DFT results

Task: estimate the PBEsol result for LuYOsMg (F-43m, #216) (uniaxially strained by +1.6% along [110], zero transverse strain).
Answer: density of states N(E) averaged over approximately EF ± 0.2 eV 0.600 states/eV per atom, Fermi velocity averaged over the Fermi surface 4.548 10⁵ m/s, energy relative to the unstrained structure 2.125 meV/atom and uniaxial tensile stress (negative in compression) 2.135 GPa

Task: estimate the PBE result for diamond-cubic Ge (Fd-3m) (at 1.5 GPa).
Answer: ν (Hill average) 0.214, longitudinal sound velocity vl (polycrystalline) 4.946 km/s, polycrystalline shear wave velocity 2.985 km/s and Debye temperature from elastic constants 342.6 K
As measured, Ge (Fd-3m) at ambient pressure has a Poisson's ratio of 0.27 (298 K), a longitudinal speed of sound of 5400 m/s, or 5.4 km/s (low frequency), a transverse speed of sound of 3.26 km/s and a Debye temperature of 374 K.

Task: estimate the HSE06 result for MgCdPI (P3m1, #156) (biaxially strained by +1% in the (0001) plane).
Answer: computed VBM–CBM gap 1.16 eV

Task: estimate the GFN1-xTB (tight binding) result for ordered W0.25Mo0.75S2 (P-6m2, #187) (+1.5% uniaxial strain parallel to [11-20]) (remark: doubtful: it relaxed to a cell whose proportions differ from the given one's by over 8%).
Answer: average volume per atom 17.7 A^3/atom

Task: estimate the MACE-MPA-0 (machine-learned potential) result for K2SeBr6 (Fm-3m, #225) (at 2 GPa).
Answer: minimum optical phonon frequency ω_min at the Γ point (imaginary modes negative) -31.68 cm⁻¹

Task: estimate the r2SCAN result for InCu7O4 (C2/m, #12).
Answer: enthalpy of formation -0.49 eV/atom

Task: estimate the PET-OMAD-S (machine-learned potential) result for B3Al2NP4 (Cm, #8).
Answer: minimum optical phonon frequency ω_min at the Γ point (imaginary modes negative) 44.91 cm⁻¹

Task: estimate the PBEsol result for NaCoCl3 (Cmcm, #63) (biaxially strained by +1.6% in the (001) plane).
Answer: unit cell dimension a 3.614 angstrom, b lattice parameter 12.24 angstrom, c 8.855 angstrom, density ρ 3.193 g/cm³, average nearest-neighbor distance 2.487 angstrom and minimum distance from Na to its nearest neighbors 2.818 angstrom

Task: estimate the PBE+SOC result for a sheet of ZrSSe.
Answer: EA 5.13 eV

Q: What does optB88-vdW give for MnZn (Pm-3m, #221)?
A: The total magnetic moment per atom is 1.40 μB per atom.

Task: estimate the LDA result for ordered Cd0.25Zn0.75S0.25Se0.75 (R3m, #160) (+2% uniaxial strain parallel to [1-100]).
Answer: average volume per atom 22.4 A^3/atom

Q: What does r2SCAN+D3(BJ) give for β-Hg2MoO4 (+2.4% uniaxial strain parallel to [001])?
A: The average volume per atom is 17.7 A^3/atom.

Task: estimate the r2SCAN result for NiSc (Pm-3m, #221) (biaxially strained by -3% in the (001) plane).
Answer: density ρ 5.690 g/cm³, average nearest-neighbor distance 2.700 angstrom, minimum distance from Sc to its nearest neighbors 2.700 angstrom, d_max from Sc to its first coordination shell 2.700 angstrom and out-of-plane strain normal to (001) 2.791 %

Task: estimate the LAK result for HfZrNbN3 (P-3m1, #164) (biaxially strained by +3% in the (0001) plane).
Answer: computed VBM–CBM gap 0.00 eV

Task: estimate the SevenNet-0 (machine-learned potential) result for Sn2CGe (P3m1, #156) (remark: doubtful: it relaxed to a cell whose proportions differ from the given one's by over 8%; without LO-TO splitting).
Answer: top zone-centre optical mode 492 cm⁻¹

Task: estimate the MACE-MPA-0 (machine-learned potential) result for CaTi2SnO6 (Fm-3m, #225).
Answer: enthalpy of formation -2.79 eV/atom

Task: estimate the rSCAN result for ordered Si0.5Ge0.5 (Pmma, #51) (+3.6% uniaxial strain parallel to [001]) (remark: doubtful: it includes the strain energy of another functional's geometry).
Answer: energy relative to the unstrained structure 15.52 meV/atom

Task: estimate the r2SCAN result for half-Heusler TiNiSi.
Answer: average volume per atom 14.2 A^3/atom
Experiment gives TiNiSi (Pnma) a volume of 13.19 Å³/atom (diffraction).

Task: estimate the revPBE result for Mg3SeTe2 (P-3m1, #164).
Answer: computed minimum direct energy gap 1.577 eV

Q: What does PET-OMat-S (machine-learned potential) give for WNi (P4/mmm, #123)?
A: The minimum optical phonon frequency ω_min at the Γ point (imaginary modes negative) is 165.4 cm⁻¹.

Q: What does MACE-MPA-0 (machine-learned potential) give for Ta2NbWC4 (P-6m2, #187) (biaxially strained by -1% in the (0001) plane)?
A: The energy relative to the unstrained structure is 4.238 meV/atom and the average of the two in-plane principal stresses (tension taken as positive) is -6.225 GPa.

Task: estimate the SevenNet-l3i5 (machine-learned potential) result for Ba3CdF8 (Pm) (-1.2% uniaxial strain along [100]).
Answer: energy relative to the unstrained structure 0.451 meV/atom and uniaxial tensile stress (negative in compression) -0.695 GPa

Task: estimate the EAM (force field) result for Ti3MoCo2 (Fmm2, #42) (+1% uniaxial strain parallel to [100]).
Answer: energy relative to the unstrained structure 0.660 meV/atom and uniaxial tensile stress (negative in compression) 1.328 GPa

Q: What does PBE give for BaY2CuO5 (Immm) (remark: doubtful)?
A: The density of states N(E) averaged over approximately EF ± 0.2 eV is 0.101 states/eV per atom.

Task: estimate the PBE result for a sheet of ordered W0.5Mo0.5Se1.5Te0.5 (+1.5% uniaxial strain along the shortest lattice vector).
Answer: computed minimum direct energy gap 1.354 eV

Task: estimate the PBEsol result for a sheet of SrO.
Answer: effective mass of electrons 0.83 m_0

Q: What does GW (G₀W₀@PBE) give for PbTiO3 (Amm2, #38)?
A: The computed VBM–CBM gap is 3.61 eV.

Q: What does PET-OMat-S (machine-learned potential) give for antiperovskite Co4N (lattice fixed to that of Mn4N)?
A: The longitudinal sound velocity vl (polycrystalline) is 6.361 km/s, the polycrystalline shear wave velocity is 3.448 km/s and the Debye temperature from elastic constants is 522.8 K.

Q: What does PBE give for Cr2Pd3C (P4332)?
A: The total magnetic moment per atom is 0.00 μB per atom.

Q: What does PBE give for Zn3PBi (Pmm2, #25) (biaxially strained by +0.8% in the (001) plane)?
A: The density of states N(E) averaged over approximately EF ± 0.2 eV is 0.245 states/eV per atom, the energy relative to the unstrained structure is 0.372 meV/atom and the average of the two in-plane principal stresses (tension taken as positive) is 0.411 GPa.

Task: estimate the GFN1-xTB (tight binding) result for GeSi2N4 (P21/m, #11) (uniaxially strained by +1% along [001], zero transverse strain).
Answer: effective mass of electrons 0.92 m_0

Q: What does WC give for VFeSb (F-43m, #216) (lattice fixed to that of NbFeSb)?
A: The computed VBM–CBM gap is 0.31 eV.